At the rVV10 level, zircon-type LuPO4 (space group I41/amd) shows a bulk modulus of 153 GPa. In experiments on it, the bulk modulus is 184 GPa (powder, high-pressure X-ray diffraction).

At the RPA level, Ag (space group Fm-3m) (on the r2SCAN structure) shows a bulk modulus of 111 GPa. Experiment gives it a bulk modulus of 104 GPa (fcc).